Simulation summary

1. PtMo$_{3}$Ti$_{4}$ [Pmmm, orthorhombic]: HSE06 calculated bandgap energy 0.00 eV
2. beta-elemental tin [I4$_{1}$/amd, tetragonal], +1.6% biaxial strain in the (100) plane: OFR2 calculated bandgap energy 0.00 eV; vs measured: unstrained Sn (I41/amd): band gap 0 eV (a metal, no gap)
3. Cu$_{2}$AgPt [P4mm, tetragonal]: vdW-DF2 calculated bandgap energy 0.00 eV
4. Ga$_{2}$AsBi [I-42d, tetragonal]: LDA calculated bandgap energy 0.00 eV
5. CaScCu2Pb2 [P-3m1], +1.5% biaxial strain in the (0001) plane: r2SCAN calculated bandgap energy 0.00 eV
6. Cu$_{2}$RuSc$_{2}$ [I4/mmm, tetragonal]: HSE06 calculated bandgap energy 0.00 eV
7. Sr2TiPtO6 [I4/m]: HSE06 calculated bandgap energy 2.64 eV
8. SrRaBr$_{4}$ [R-3m, rhombohedral], +3% biaxial strain in the (0001) plane, other dimensions held: HSE06 calculated bandgap energy 5.06 eV
9. InCa$_{3}$O [Pm-3m, cubic], at 6 GPa: HSE06 calculated bandgap energy 0.00 eV
10. ordered NaSn$_{0.5}$Ge$_{0.5}$Cl$_{3}$ [R3, rhombohedral], -1.5% uniaxial strain along [1-100], other dimensions held: LMBJ calculated bandgap energy 4.59 eV
11. Zn$_{2}$MgN$_{2}$ [P-3m1, trigonal], +2% biaxial strain in the (0001) plane: HSE06 calculated bandgap energy 1.45 eV
12. wurtzite magnesium telluride: r2SCAN calculated bandgap energy 3.16 eV; vs measured: band gap 3.49 eV (β, wurtzite, direct)
13. dibarium germanate [Ama2, orthorhombic]: PBE0 calculated bandgap energy 5.99 eV
14. rutile titanium(IV) oxide [P4$_{2}$/mnm, tetragonal]: HSE06 calculated bandgap energy 3.44 eV; vs measured: band gap 3.0 eV (rutile, bulk)
15. InGa4AsP4 [R3m]: HSE06 calculated bandgap energy 1.67 eV
16. Ga$_{4}$Al$_{2}$PAs$_{5}$ [Pmm2, orthorhombic]: DD-RSH-CAM calculated bandgap energy 1.95 eV